Computed values

Compound & Symmetry & experiment & Method & Volume [Å³ per atom] \\
\hline
TlZn7Sc15HfO32 & Cm & - & r²SCANh & 12.2 \\
Cr₄GaB₄ & Pmmm & - & r2SCAN & 9.2 \\
In4Se5S & I-4m2 & - & r²SCAN+rVV10 & 26.5 \\
Ag16BiAl7B8Se32 & P-4 & - & r²SCANh & 22.1 \\
Ta₃₂Se₅S₈ & C2/m & - & r²SCAN+rVV10 & 17.6 \\
Li₆Al₇O₁₄ & R3̄ & - & r2SCAN & 8.3 \\
α-tetraphosphorus tetrasulfide & C2/c & volume 23.57 Å³/atom (diffraction) & r²SCAN+rVV10 & 23.2 \\
copper(I) tetrafluoroborate (CuBF₄) & I4̄ & - & HSE06 & 16.3 \\